KNaLi2S2 (P4mm) was studied in hybrid DFT (HSE06), where its calculated E_g (direct) equals 3.736 eV.

Within DFT (r2SCAN), BaRhO6I (P312) (remark: doubtful) is found to have an electron band mass of 1.25 m_0.

Within DFT (r2SCAN), Nb3Au2 (I4/mmm) is found to have a mean density of states in a window of roughly ±0.2 eV centred on E_F of 0.652 states/eV per atom.

Within WC, Ba2MgO3 (Immm) (remark: doubtful) is found to have a m_h* (harmonic average over directions) of 1.317 m_0.

W2CrSe4Te2 (P3m1) (-3.6% strain along the [0001] axis, no transverse cell relaxation) was studied in r2SCAN+rVV10 (remark: not the ground state; doubtful), where its calculated E_g (direct) equals 0.728 eV.

Within HSE12s, SrMgBeN2 (I4mm) is found to have a volume per atom of 14.4 Å^3/atom.

Within AM05, Ta5NbC2N4 (Amm2) is found to have a mean density of states in a window of roughly ±0.4 eV centred on E_F of 0.245 states/eV per atom.

ScHf2N (Cmmm) was studied in SOGGA11, where its ΔE_f equals -0.93 eV per atom.

m-GaTe was studied in rVV10, where its calculated bandgap energy equals 0.43 eV. In the lab, it shows a band gap of 1.65 eV (room-temperature photoluminescence peak).

Within DFT (r2SCAN), GaAlIn2N4 (Pc) is found to have a volume per atom of 13.0 Å^3/atom.

Li2ScTlS2Se2 (P1) (under uniaxial strain of -2.25% in the [010] direction) was studied in hybrid DFT (HSE06) (remark: without LO-TO splitting), where its highest optical phonon frequency at Γ equals 354 cm⁻¹.

KB3S5 (P1) was studied in DFT (r2SCAN), where its static dielectric constant κ equals 6.2.

Sc2InGaO6 (P-3m1) was studied in G0W0+BSE, where its refractive index at 589 nm including excitonic effects equals 2.168.

GePtO4 (I4_1md) was studied in SG4, where its electron band mass equals 0.44 m_0.

KAgTl2O2 (Cm) was studied in hybrid DFT (HSE06), where its calculated bandgap energy equals 1.18 eV.

SrPtGe3 (I4mm) (under uniaxial strain of +3.6% in the [001] direction) was studied in BEEF-vdW, where its volume per atom equals 21.8 Å^3/atom.

ScIr3Al2 (P4/mmm) was studied in PET-MAD-S 1.6 (machine-learned potential), where its volume per atom equals 14.5 Å^3/atom.

Ca2Cu4Se3S (Cm) was studied in r2SCAN+rVV10, where its volume per atom equals 18.6 Å^3/atom.

Within DFT (r2SCAN), PbHg2ZnTe4 (R3m) (on the lattice of CdHg2ZnTe4) is found to have a mean distance to the closest neighbouring atom of 2.742 Å and a ⟨d⟩ from the Pb site to its 4 NNs of 3.051 Å.

Hf3O (R-3c) was studied in PET-MAD-S 1.6 (machine-learned potential), where its volume per atom equals 17.1 Å^3/atom.

RbScO2 (P63/mmc) was studied in WC, where its volume per atom equals 14.4 Å^3/atom. Measurements on it find a volume of 14.63 Å³/atom (diffraction).

Within hybrid DFT (HSE06), Pb5SnSe6 (P-3m1) is found to have a calculated E_g (direct) of 0.566 eV.

Within DFT (r2SCAN), NiPd3Co4 (C222) is found to have a calculated density of 10.14 g cm⁻³, a mean distance to the closest neighbouring atom of 2.567 Å, an a-axis lattice constant of 5.319 Å, a cell length b of 7.072 Å, a length of lattice vector c of 5.341 Å and a ⟨d⟩ from the Pd site to its 12 NNs of 2.617 Å.

Ru5Ni (P-6m2) was studied in DFT (r2SCAN) (remark: without LO-TO splitting), where its highest optical phonon frequency at Γ equals 267 cm⁻¹.

RbCdP (P-6m2) was studied in DFT (r2SCAN), where its volume per atom equals 30.3 Å^3/atom.

Within PET-MAD-S 1.6 (machine-learned potential), InGaAl4As6 (P3m1) (remark: without LO-TO splitting) is found to have a highest optical phonon frequency at Γ of 383 cm⁻¹.

LaTi3 (Cmmm) was studied in DFT (PBEsol), where its polycrystalline longitudinal elastic wave velocity v_l equals 4.506 km/s, its polycrystalline shear wave velocity equals 2.369 km/s and its Debye temperature derived from elastic moduli equals 294.2 K.

W2Mo2SiGe7 (I4mm) was studied in DFT (LDA) (remark: doubtful: it includes the strain energy of another functional's geometry), where its enthalpy of mixing ΔH_mix from the P4/mmm end members WMoGe4 and WMoSi4 equals 11.07 meV per atom.

Within PBEsol+D3, Zn2SCl2 (P-3m1) is found to have a volume per atom of 18.3 Å^3/atom.

Within rev-vdW-DF2, Heusler Co2MnGa is found to have a lowest zone-centre optic mode frequency (negative when imaginary) of 227.9 cm⁻¹.

Within PET-OMAD-S+D3(BJ) (machine-learned potential), KAlS2 (I-42d) is found to have a ΔE_f of -1.37 eV per atom.

Al5Si (Cmmm) was studied in DFT (r2SCAN), where its ΔE_f equals 0.10 eV per atom.